Computed values

PET-OMat-S (machine-learned potential) run on WSiC2 (space group No. 156) finished: elastic stiffness coefficient c44 = 38.43 GPa, isotropic Poisson ratio (VRH) = 0.352, vL (polycrystal) = 6.131 km/s, vt (polycrystal) = 2.926 km/s, elastic Debye temperature θD = 431.9 K
PET-OMAD-S (machine-learned potential) run on GeSi3C3Sn (space group No. 160) finished: elastic stiffness coefficient c44 = 78.22 GPa
PET-OMat-S+D3(BJ) (machine-learned potential) run on ordered GaTe0.125Se0.875 (space group No. 156) finished: elastic stiffness coefficient c44 = 9.00 GPa
Tersoff (force field) run on SiGe (space group P3m1) finished: elastic stiffness coefficient c44 = 50.10 GPa
SevenNet-l3i5 (machine-learned potential) run on NaYSi2O6 (space group No. 123) finished: elastic stiffness coefficient c44 = 162.1 GPa, isotropic Poisson ratio (VRH) = 0.262, vL (polycrystal) = 8.948 km/s, vt (polycrystal) = 5.081 km/s, elastic Debye temperature θD = 799.7 K
r2SCAN meta-GGA run on NbP (space group No. 225) finished: elastic stiffness coefficient c44 = 53.19 GPa, isotropic Poisson ratio (VRH) = 0.285, vL (polycrystal) = 6.838 km/s, vt (polycrystal) = 3.749 km/s, elastic Debye temperature θD = 491.3 K
SevenNet-l3i5 (machine-learned potential) run on RuCo2Ni2Si10 (space group No. 166) finished: elastic stiffness coefficient c44 = 31.09 GPa
GFN1-xTB (tight binding) run on In2AlP2As (space group P3m1) finished: elastic stiffness coefficient c44 = 18.55 GPa
PET-OMAD-S (machine-learned potential) run on Zn2AsH (space group No. 123) finished: elastic stiffness coefficient c44 = 24.69 GPa, isotropic Poisson ratio (VRH) = 0.341, vL (polycrystal) = 4.460 km/s, vt (polycrystal) = 2.191 km/s, elastic Debye temperature θD = 305.1 K
MACE-MPA-0 (machine-learned potential) run on V13Cu3 (space group No. 123) finished: elastic stiffness coefficient c44 = 64.33 GPa, isotropic Poisson ratio (VRH) = 0.353, vL (polycrystal) = 5.817 km/s, vt (polycrystal) = 2.775 km/s, elastic Debye temperature θD = 395.2 K
MACE-MPA-0 (machine-learned potential) run on ordered NaMg0.5Cd0.5 (space group No. 194) finished: elastic stiffness coefficient c44 = 9.69 GPa
DFT (PBEsol) run on bcc Na finished: elastic stiffness coefficient c44 = 6.32 GPa, isotropic Poisson ratio (VRH) = 0.340; vs observed: C44 4.2 GPa (cubic, single crystal, 298 K, adiabatic), Poisson's ratio 0.361 (Voigt-Reuss-Hill average of measured elastic constants)
SevenNet-l3i5 (machine-learned potential) run on Bi2AlFeO6 (space group No. 146) finished: elastic stiffness coefficient c44 = 50.31 GPa, isotropic Poisson ratio (VRH) = 0.266, vL (polycrystal) = 4.671 km/s, vt (polycrystal) = 2.639 km/s, elastic Debye temperature θD = 380.5 K
SevenNet-l3i5 (machine-learned potential) run on CuAu-ordered Ga2SbAs (space group P-4m2) finished: elastic stiffness coefficient c44 = 27.72 GPa, isotropic Poisson ratio (VRH) = 0.292, Vickers hardness (empirical model) = 3.528 GPa, vL (polycrystal) = 3.895 km/s, vt (polycrystal) = 2.111 km/s, elastic Debye temperature θD = 234.9 K
PET-OMat-S (machine-learned potential) run on YInN2 (space group No. 166) finished: elastic stiffness coefficient c44 = 81.43 GPa, isotropic Poisson ratio (VRH) = 0.257, vL (polycrystal) = 6.292 km/s, vt (polycrystal) = 3.601 km/s, elastic Debye temperature θD = 495.7 K
DFT (PBE) run on bcc Ta finished: elastic stiffness coefficient c44 = 80.54 GPa; vs observed: C44 81.8 GPa (single crystal, 298 K)
PET-MAD-S 1.6 (machine-learned potential) run on Si3Ge3N8 (space group R3) finished: elastic stiffness coefficient c44 = 116.3 GPa, isotropic Poisson ratio (VRH) = 0.269, Vickers hardness (empirical model) = 20.15 GPa, vL (polycrystal) = 9.427 km/s, vt (polycrystal) = 5.303 km/s, elastic Debye temperature θD = 805.9 K
DFT (PBE) run on Y4As2Se3 (space group No. 187) finished: elastic stiffness coefficient c44 = 13.94 GPa, isotropic Poisson ratio (VRH) = 0.331, vL (polycrystal) = 4.160 km/s, vt (polycrystal) = 2.093 km/s, elastic Debye temperature θD = 230.2 K
MACE-MPA-0 (machine-learned potential) run on ScLuAl2O6 (space group No. 164) finished: elastic stiffness coefficient c44 = 141.8 GPa, isotropic Poisson ratio (VRH) = 0.274, vL (polycrystal) = 7.482 km/s, vt (polycrystal) = 4.178 km/s, elastic Debye temperature θD = 623.3 K
PET-OMAD-S (machine-learned potential) run on InGa5SbAs5 (space group No. 156) finished: elastic stiffness coefficient c44 = 26.72 GPa, isotropic Poisson ratio (VRH) = 0.270, Vickers hardness (empirical model) = 4.723 GPa, vL (polycrystal) = 4.287 km/s, vt (polycrystal) = 2.406 km/s, elastic Debye temperature θD = 274.2 K
PET-OMat-S (machine-learned potential) run on PdNiSi4 (space group No. 166) (remark: doubtful: it relaxed to a cell whose proportions differ from the given one's by over 8%) finished: elastic stiffness coefficient c44 = 27.83 GPa
PET-MAD-S 1.6 (machine-learned potential) run on Hg4SSe2Te (space group P3m1) finished: elastic stiffness coefficient c44 = 11.16 GPa, isotropic Poisson ratio (VRH) = 0.365, vL (polycrystal) = 2.851 km/s, vt (polycrystal) = 1.314 km/s, elastic Debye temperature θD = 141.5 K
PET-MAD-S 1.6 (machine-learned potential) run on SnMgSeTe (space group P3m1) finished: elastic stiffness coefficient c44 = 11.20 GPa, isotropic Poisson ratio (VRH) = 0.418
MACE-MPA-0 (machine-learned potential) run on ordered CuS0.75Se0.25 (space group No. 156) finished: elastic stiffness coefficient c44 = 17.27 GPa